Simulation summary

Q: What does DFT (r2SCAN) give for the (41-50) PbIn6 surface [R-3, no. 148]?
A: The surface energy per unit area is 0.4 J/m^2.

Task: estimate the Boltzmann equation in the hybrid HSE06, with Ag's mass set to 25 result for NdAgO2 [R-3m] (temperature: 300, mass of: Ag, mass: 25.0).
Answer: orientationally averaged κph at room temperature from the BTE with HSE06 force constants and an artificial mass for one element 17.99 W/m-K, maximum directional κ_lat at room temperature from the phonon BTE with HSE06 force constants and an artificial mass for one element 18.70 W/m-K, lattice thermal conductivity along the least conductive direction at room temperature (BTE, HSE06, atomic mass of one element changed) 17.63 W/m-K, κph along the most conductive direction divided by κph along the least conductive at room temperature (Peierls–Boltzmann equation, HSE06, one element's mass artificially changed) 1.06, isotopically pure κ_lat at room temperature (orientational average, phonon BTE, HSE06, mass substitution on one element) 18.36 W/m-K and mean relative phonon linewidth at room temperature (BTE, HSE06, one element's mass changed) 1.93 %

Task: estimate the DFT (r2SCAN) result for ZrBaTe3 [Pnma, no. 62].
Answer: r2SCAN high-frequency relative permittivity 14.74

Q: What does Boltzmann equation in r2SCAN+U give for trirutile Cr2TeO6 (remark: without scattering by spins)?
A: The κL,max/κL,min at room temperature from the r²SCAN+U phonon BTE is 1.33, the lattice thermal conductivity along the least conductive direction at room temperature (BTE, r2SCAN+U) is 38.51 W/m-K and the isotropically averaged lattice contribution to the thermal conductivity at room temperature (DFT+U, r2SCAN functional) is 42.7 W/m-K.

Task: estimate the linear response in r2SCAN result for Zn4Cu4Sr3 [Immm, no. 71].
Answer: r2SCAN electron-phonon coupling strength 0.45

Q: What does r2SCAN+rVV10 give for the (01-18) ordered Cd0.5Zn0.5Te0.5Se0.5 surface [R3m, no. 160]?
A: The surface energy per unit area is 0.5 J/m^2.

Q: What does DFT (r2SCAN) give for Zr2BS MAX phase?
A: The E_f is -1.4 eV/atom.

Q: What does DFT (r2SCAN) give for Ta4Ru [R-3m]?
A: The net spin moment is 0.0 Bohr magnetons per atom.

Task: estimate the DFT (r2SCAN) result for Pd2CaAs2 [I4/mmm, no. 139].
Answer: net spin moment 0.0 Bohr magnetons per atom

Q: What does r2SCAN0 give for TaDy3O7 [C2221, no. 20]?
A: The high-frequency dielectric constant is 3.84, the frequency of the lowest Γ-point optical mode is 75 cm^-1 and the highest zone-centre vibrational frequency including the LO shift is 924 cm^-1.

Q: What does r2SCAN+rVV10 give for TaCu2KSe4 [Ama2, no. 40]?
A: The shear modulus is 12 GPa and the elastic modulus (E) is 32 GPa.

Q: What does r2SCAN+U give for VHgLiO4 [P-421m, no. 113]?
A: The cell volume per atom is 14 Å³/atom.

Measurements on AgGaSnSe4 (tetragonal) find a band gap of 1.7 eV.
Q: What does an optimally tuned hybrid with spin-orbit coupling give for AgGaSnSe4 [I-4]?
A: The calculated bandgap is 2.0 eV.

Q: What does DFT (r2SCAN) give for Pt3Li2Ge [P4332, no. 212]?
A: The net spin moment is 0.0 Bohr magnetons per atom.

Q: What does DFT (r2SCAN) give for InGeO3 [P-31m, no. 162]?
A: The E_f is -1.7 eV/atom.

Q: What does DFT (r2SCAN) give for Ta3Si2 [P4/mbm, no. 127]?
A: The cell volume per atom is 16 Å³/atom.

Task: estimate the r2SCAN+U result for FeGd3O6 [Cmc21, no. 36] (remark: the magnetic order is undecided).
Answer: largest atom-resolved magnetic moment 6.86 μB, magnetization 0.75 T and lowest energy among non-FM spin configurations, referenced to FM -13 meV per magnetic atom

Task: estimate the DFT (r2SCAN) result for ordered Mg0.2Zn0.8Se [Cmc21, no. 36].
Answer: calculated minimum vertical gap between the valence and conduction bands 2.18 eV

Q: What does Ziman's formula (on r2SCAN's electron-phonon coupling, with PBEsol's spin-orbit correction) give for SnLa4Se3 [I4/mmm, no. 139]?
A: The temperature coefficient of the phonon-limited resistivity at room temperature is 0.349 % per K.

Task: estimate the r2SCAN+rVV10 result for the (100) Sn3BaS4 surface [P21/c, no. 14].
Answer: surface energy per unit area 0.3 J/m^2

Task: estimate the DFT (r2SCAN) result for Pd2Te [Pnma, no. 62].
Answer: hyperbolic bandwidth 0.00 eV, C* (CIE L*C*h) 6, L* 76, a* (+ red, − green) 3, CIELAB b* 5 and smallest principal plasma frequency ħω_p 3.24 eV

Q: What does hybrid DFT (HSE06) give for InPO4 [Pnma, no. 62]?
A: The high-frequency dielectric constant is 2.90, the frequency of the lowest Γ-point optical mode is 61 cm^-1 and the highest zone-centre vibrational frequency including the LO shift is 1210 cm^-1.

Task: estimate the DFT (r2SCAN) result for Pb5Rh3Nd2 [Cmc21, no. 36].
Answer: E_f -0.5 eV/atom

Task: estimate the DFT (r2SCAN) result for the (001) Cr2Nb4Si5 surface [Ibam, no. 72].
Answer: vacuum work function 3.9 eV

Task: estimate the strained cells' levels (r2SCAN, without spin-orbit coupling) result for NaCl-type MgSe.
Answer: conduction-band deformation potential 2.6 eV

Q: What does DFT (r2SCAN) give for Sn10Lu11 [I4/mmm, no. 139]?
A: The E_f is -0.7 eV/atom.

Task: estimate the Boltzmann equation in r2SCAN result for ZnCu2SiSe2S2 [C2, no. 5].
Answer: r2SCAN BTE coherent share of κ_lat at room temperature 1.71 %, ratio of the largest to the smallest principal lattice thermal conductivity at room temperature calculated with r2SCAN 1.05, smallest principal value of the lattice thermal conductivity tensor at room temperature calculated with the r²SCAN functional 5.56 W/m-K, average frequency-normalised phonon broadening at room temperature at the r2SCAN level 2.4 % and direction-averaged lattice contribution to the thermal conductivity at room temperature from Boltzmann transport theory at the r2SCAN level 5.69 W/m-K

Task: estimate the DFT (r2SCAN) result for the (001) surface of SrLaInO4 [Pca21].
Answer: surface energy per unit area 1.0 J/m^2

In the lab, CaV2O6 (C2/m) shows a highest zone-centre phonon of 958 cm⁻¹ (powder, Raman spectroscopy).
Task: estimate the DFT (r2SCAN) result for CaV2O6 [C2/m] (remark: without LO-TO splitting).
Answer: maximum zone-center phonon frequency (no LO-TO splitting) 1001 cm^-1

Task: estimate the r2SCAN+rVV10 result for the (103) Ti4NdSr2NaO12 surface [P-42m, no. 111].
Answer: surface energy per unit area 1.5 J/m^2

Q: What does Meep, on r2SCAN+rVV10 give for Pt3La4Te [P63/mmc, no. 194]?
A: The polarization extinction ratio (PER) of the wire grid at 365 nm is 36.6 dB and the wire-grid transmittance T at λ = 365 nm is 63 %.

Task: estimate the DFT-PBEsol result for Pd2BaAs2 [P4/mmm, no. 123].
Answer: electrical resistivity of a square nanowire 8 nm wide at room temperature 47.8 μΩ-cm